Q: What does r2SCAN give for Fe4Ni3 [P6/mmm, No. 191]?
A: The plasma frequency is 5.69 eV, the rms Fermi velocity is 5.51 ×10⁵ m/s, the resistivity times mean free path is 10.6 ×10⁻¹⁶ Ω m², the lowest plasma frequency is 5.63 eV, the highest plasma frequency is 5.82 eV and the resistivity times mean free path along best axis is 8.81 ×10⁻¹⁶ Ω m².

Q: What does r2SCAN give for Ca2RhPt3Ga4 [P-4m2, No. 115]?
A: The permittivity at 633 nm (ε1) is -8.9 and the permittivity at 633 nm (ε2) is 19.

Q: What does r2SCAN give for the Mössbauer hyperfine parameters of 119Sn in Cs2SnGe3O9 [P63/m, No. 176]?
A: The isomer shift against CaSnO3 or SnO2 (Sn) is -0.14 mm/s, the quadrupole splitting (Sn) is 0.21 mm/s, the field gradient Vzz (Sn) is -2.48 ×10²¹ V/m² and the field gradient's asymmetry (Sn) is 0.00.

Task: estimate the r2SCAN result for Pd2Au6Sn [P42/mnm, No. 136].
Answer: electrons per atom (filled shells, Pd 4d) 9.4, band centre from the Fermi level (filled shells, Pd 4d) -2.77 eV, electrons per atom (filled shells, Au 5d) 9.7, band centre from the Fermi level (filled shells, Au 5d) -4.42 eV, electrons per atom (filled shells, Sn 5s) 1.5 and band centre from the Fermi level (filled shells, Sn 5s) -7.98 eV

Q: What does r2SCAN give for Ti8PdSi2Sb4 [I-42m, No. 121]?
A: The quadrupole coupling size (Pd) is 1.83 MHz, the highest NQR line (Pd) is 0.550 MHz, the field gradient Vzz (Si) is 3.66 ×10²¹ V/m², the field gradient's asymmetry (Si) is 0.11, the field gradient Vzz (Sb) is 6.42 ×10²¹ V/m² and the field gradient's asymmetry (Sb) is 0.89.

Q: What does r²SCAN+U+rVV10 give for Na2MnSnI6 [R3, No. 146]?
A: The formation energy is -0.95 eV/atom.

Q: What does r²SCAN+rVV10 give for C8H4CaO4 [P21/c, No. 14]?
A: The electrons per atom (filled shells, H 1s) is 0.7, the band centre from the valence band top (filled shells, H 1s) is -5.20 eV, the electrons per atom (filled shells, C 2p) is 2.6, the band centre from the valence band top (filled shells, C 2p) is -4.43 eV, the electrons per atom (filled shells, O 2p) is 4.8 and the band centre from the valence band top (filled shells, O 2p) is -3.00 eV.

Q: What does r2SCAN give for Ag4AlSn [P4/mmm, No. 123]?
A: The mean Bader basin volume (Ag) is 19.2 Å³, the mean Bader basin volume (Al) is 9.8 Å³ and the mean Bader basin volume (Sn) is 22.7 Å³.

Q: What does r2SCAN give for ordered Sr0.25Ca0.75Si [Pmm2, No. 25]?
A: The reflectance (450 nm) is 40 %, the reflectance (550 nm) is 40 %, the reflectance (633 nm) is 35 % and the reflectance (650 nm) is 34 %.

Q: What does r2SCAN give for barium tin tetrafluoride [Amm2, No. 38]?
A: The field gradient Vzz (F) is 5.19 ×10²¹ V/m² and the field gradient's asymmetry (F) is 0.50.

Q: What does r2SCAN give for Sr2Pt3AgIn4 [P-4m2, No. 115]?
A: The plasma frequency is 4.54 eV, the rms Fermi velocity is 6.29 ×10⁵ m/s, the resistivity times mean free path is 15.6 ×10⁻¹⁶ Ω m², the lowest plasma frequency is 3.59 eV, the highest plasma frequency is 4.95 eV and the resistivity times mean free path along best axis is 12.9 ×10⁻¹⁶ Ω m².

Q: What does r²SCAN+rVV10 give for Rb3MnSc3S8 [R-3m]?
A: The electrons per atom (filled shells, Rb 4p) is 6.0, the band centre from the valence band top (filled shells, Rb 4p) is -10.73 eV, the electrons per atom (filled shells, Mn 3d) is 5.3, the band centre from the valence band top (filled shells, Mn 3d) is -3.32 eV, the electrons per atom (filled shells, Sc 3d) is 1.6 and the electrons per atom (filled shells, S 3p) is 4.9.

Q: What does r²SCAN+rVV10 give for C7H9NOS [P21/c, No. 14]?
A: The mean Bader basin volume (C) is 10.9 Å³, the mean Bader basin volume (H) is 6.0 Å³, the mean Bader basin volume (O) is 17.2 Å³, the mean Bader basin volume (N) is 16.5 Å³ and the mean Bader basin volume (S) is 14.7 Å³.

Q: What does r²SCAN+U give for Ca3Mn2O7 [Cmcm, No. 63]?
A: The volume is 11.1 Å³/atom.
When it is measured, the volume is 11.21 Å³/atom (diffraction).

Task: estimate the r²SCAN+rVV10 result for TlZnInI4 [P21/m, No. 11].
Answer: band centre from the valence band top (filled shells, In 5s) -2.64 eV, electrons per atom (filled shells, In 5p) 0.9, electrons per atom (filled shells, I 5p) 5.4 and band centre from the valence band top (filled shells, I 5p) -1.84 eV

Task: estimate the r2SCAN result for Ca2MgPd4P3 [P-4m2].
Answer: nearest neighbours (Pd–P) 2.32 Å, nearest neighbours (Mg–Pd) 2.58 Å and nearest neighbours (Ca–P) 3.07 Å